ZrAs2 (Pnma): theory against experiment

### Volume
| source | value | notes |
|---|---|---|
| r2SCAN meta-GGA | 19.21 Å³/atom | calculated |
| DFT-LDA | 18.34 Å³/atom | calculated |
| PET-MAD-S 1.6 (machine-learned potential) | 19.29 Å³/atom | calculated |
| PET-OMat-S (machine-learned potential) | 19.32 Å³/atom | calculated |
| vdW-DF2 | 21.7 Å³/atom | calculated |
| GGA-PBE | 19.38 Å³/atom | calculated |
| r2SCAN+rVV10 | 19.02 Å³/atom | calculated |
| PET-OMAD-S (machine-learned potential) | 18.64 Å³/atom | calculated |
| MACE-MPA-0 (machine-learned potential) | 19.14 Å³/atom | calculated |
| GGA-PBEsol | 18.6 Å³/atom | calculated |
| measured | 18.87 Å³/atom | diffraction |